## Cs3Er2PuS6 (C2/m, #12)
r2SCAN+rVV10 results
total magnetic moment μ_tot excluding 4f electrons: 5 μB per formula unit
μ₀M (excl. 4f moments): 0.17 T

## LaPt2Cu3 (Cmmm)
r²SCAN results
formation energy per atom: -0.63 eV atom⁻¹

## Cs4UO2(CO3)3 (C2/c)
r²SCAN results
closest C–O contact distance: 1.25 Å
closest U–O contact distance: 1.82 Å
closest Cs–O contact distance: 3.04 Å

## Sr2CeNpP4 (P2/m, #10)
r2SCAN+rVV10 results
electron effective mass m*: 22.00 m₀

## Sr2CaWN4 (Pmn2_1, #31)
r²SCAN results
Bader partial charge averaged over Sr sites: 1.48 e
Bader partial charge averaged over Ca sites: 1.49 e
Bader partial charge averaged over W sites: 2.38 e
Bader partial charge averaged over N sites: -1.71 e

## Ca3Ag2 (Immm, #71)
r²SCAN results
C_abs/V of a small sphere in water (400–700 nm): 56 μm²/μm³
C_abs/V of a small sphere in water (700–1350 nm): 4.8 μm²/μm³

## PtRhSe4 (C2/m, #12)
r2SCAN+rVV10 results
Pt 5d projected DOS at the Fermi level (states/eV per Pt atom): 0.10
Rh 4d projected DOS at the Fermi level (states/eV per Rh atom): 0.31
Se 4p projected DOS at the Fermi level (states/eV per Se atom): 0.24

## Cs4OsO4 (I4/m)
r2SCAN shifted to the HSE06 gap results
long-wavelength index of refraction: 1.94
ε_∞: 3.77
refractive index at 589 nm: 2.02
long-wavelength Δn: 0.130
birefringence (λ = 589 nm): 0.129
optical absorption edge at 1 μm⁻¹ (direct transitions only): 2.86 eV

## Ti2CuZn (Fm-3m, #225)
r²SCAN results
reflectance at 450 nm: 48 %
reflectance at 550 nm: 51 %
reflectance at 633 nm: 49 %
reflectance at 650 nm: 49 %

## Sr3Ta2O8 (C2/c, #15)
r2SCAN shifted to the HSE06 gap results
long-wavelength index of refraction: 1.88
ε_∞: 3.53
refractive index at 589 nm: 1.91
long-wavelength Δn: 0.040
birefringence (λ = 589 nm): 0.043
Abbe number: 42

## Ba2AuSn (P2_1/m, #11)
r²SCAN results
Sn 5p orbital occupancy per atom: 4.0
normalized first moment of the occupied Sn 5p projected density of states about E_F: -1.40 eV

## K2SeBr6 (Fm-3m, #225)
r2SCAN+rVV10 results
elastic constant C11: 27.3 GPa
elastic constant C12: 14.6 GPa
elastic constant C44: 12.5 GPa
experimental value: C11 23.2 GPa (Brillouin scattering / ultrasonics), C12 13.5 GPa (Brillouin scattering / ultrasonics), C44 9.3 GPa (Brillouin scattering / ultrasonics)